compound	space group	theory	average volume per atom [Å^3/atom]	lab value
ScAlCO	R-3m	DFT-HSE06	12	volume = 11.55 Å³/atom (293 K, diffraction)
Y₃InS₆	R3	SevenNet-0 (machine-learned potential)	25	-